Within PET-OMat-S (machine-learned potential), CdZnW2O8 (P2) (-1.5% biaxial strain in the (010) plane) is found to have a mean atomic volume of 12.3 Å^3/atom. 4H-Ge (P63/mmc, hexagonal) (biaxially strained by +3% in the (0001) plane) was studied in PET-OMat-S (machine-learned potential), where its mean atomic volume equals 25.2 Å^3/atom. When unstrained Ge (Fd-3m) is measured, the volume is 22.63 Å³/atom (diffraction). Within rev-vdW-DF2, orthorhombic WO2Br2 (Pmma, orthorhombic) (+1% uniaxial deformation along [100]) is found to have a mean atomic volume of 25.2 Å^3/atom. PbZrO2Se (P4/mmm) was studied in DFT (PBEsol), where its mean atomic volume equals 18.6 Å^3/atom. Within rev-vdW-DF2, PCl3 (R-3) (at 1 GPa) is found to have a mean atomic volume of 26.1 Å^3/atom. Within DFT (PBEsol), cubic GaMo (P213, cubic) is found to have a mean atomic volume of 15.2 Å^3/atom. Within DFT (r2SCAN), rhombohedral Pb3BiK2 (R-3m, rhombohedral) is found to have a mean atomic volume of 35.6 Å^3/atom. monoclinic ordered BaHg0.5Zn0.5O2 (P2, monoclinic) (biaxially strained by +3% in the (100) plane) was studied in MACE-MPA-0 (machine-learned potential), where its mean atomic volume equals 19.8 Å^3/atom. hexagonal Co3Hf3GeSi2 (P-6, hexagonal) was studied in MACE-MPA-0 (machine-learned potential), where its mean atomic volume equals 14.8 Å^3/atom. Within rVV10, trigonal MgGe2PbO5 (P3m1, trigonal) is found to have a mean atomic volume of 15.1 Å^3/atom. IrV2NbO8 (C2/m) was studied in PET-OMat-S (machine-learned potential), where its mean atomic volume equals 11.0 Å^3/atom. Within MACE-MPA-0 (machine-learned potential), cubic CsSe2O6 (Fd-3m, cubic) is found to have a mean atomic volume of 13.9 Å^3/atom. Ti2IrNiSi2 (P21/m) (-1.5% uniaxial strain along [001]) was studied in PET-OMat-S (machine-learned potential), where its mean atomic volume equals 13.9 Å^3/atom. SrNbSbS6 (P312) (+3% uniaxial strain along [0001]) was studied in MACE-MPA-0 (machine-learned potential), where its mean atomic volume equals 26.5 Å^3/atom. trigonal Na2SeO3 (P321, trigonal) was studied in PET-OMat-S (machine-learned potential), where its mean atomic volume equals 15.0 Å^3/atom. When Na2SeO3 (P21/c) is measured, the volume is 14.03 Å³/atom (293 K, diffraction). rhombohedral GaIn6Sb2As5 (R3m, rhombohedral) was studied in PET-MAD-S 1.6 (machine-learned potential), where its mean atomic volume equals 29.4 Å^3/atom. rhombohedral WZr4Si5 (R-3m, rhombohedral) (at 4 GPa) was studied in DFT (PBEsol), where its mean atomic volume equals 17.7 Å^3/atom. Within DFT (PBEsol), hexagonal Na2SeO (P63mc, hexagonal) is found to have a mean atomic volume of 18.7 Å^3/atom. orthorhombic Co2MoHfSi2 (Pmc21, orthorhombic) (biaxially strained by +1.5% in the (001) plane) was studied in PET-MAD-S 1.6 (machine-learned potential), where its mean atomic volume equals 13.5 Å^3/atom. Within DFT (PBE), tetragonal ZnMg2 (I4/mmm, tetragonal) is found to have a mean atomic volume of 19.6 Å^3/atom. Within DFT (PBE), Tb3Ni6Al2 (Im-3m) is found to have a mean atomic volume of 16.1 Å^3/atom. TiSi2O6 (C222) (-2.25% biaxial strain in the (100) plane) was studied in rigid-ion Morse (force field), where its mean atomic volume equals 15.2 Å^3/atom. Within DFT (PBEsol), tetragonal ordered Sn0.5Si0.5C (P-4m2, tetragonal) is found to have a mean atomic volume of 12.9 Å^3/atom. orthorhombic ordered Si0.5Sn0.5 (Pmma, orthorhombic) was studied in GFN1-xTB (tight binding), where its mean atomic volume equals 26.9 Å^3/atom. Within DFT (PBE), NiCu3Al (R3m) is found to have a mean atomic volume of 12.4 Å^3/atom. Within DFT (PBEsol), 2H-SiC (P63mc, hexagonal) (+1.2% uniaxial deformation along [1-100]) is found to have a mean atomic volume of 10.4 Å^3/atom. As measured, unstrained SiC (P63mc) has a volume of 10.34 Å³/atom (diffraction). Within MS2, cubic Pt (Im-3m, cubic) is found to have a mean atomic volume of 15.1 Å^3/atom. Experimentally, Pt (Fm-3m) has a volume of 15.08 Å³/atom (diffraction). Zn2Cl3Br (P3m1) was studied in PBE+D4, where its mean atomic volume equals 22.4 Å^3/atom. Within PBE+D3(BJ), Bi2Te3-type In2Te3 is found to have a mean atomic volume of 30.0 Å^3/atom. Experiment gives In2Te3 (F-43m) a volume of 35.18 Å³/atom (diffraction). W2SSe3 (P3m1) (-1.2% biaxial strain in the (0001) plane) was studied in GFN1-xTB (tight binding) (remark: doubtful: it relaxed to a cell whose proportions differ from the given one's by over 8%), where its mean atomic volume equals 17.9 Å^3/atom. Within DFT (r2SCAN), klockmannite CuSe (P63/mmc, hexagonal) is found to have a mean atomic volume of 20.0 Å^3/atom. As measured, it has a volume of 19.31 Å³/atom (diffraction). Within PBE+D3(BJ), hexagonal AgK5Se3 (P-62m, hexagonal) is found to have a mean atomic volume of 35.0 Å^3/atom.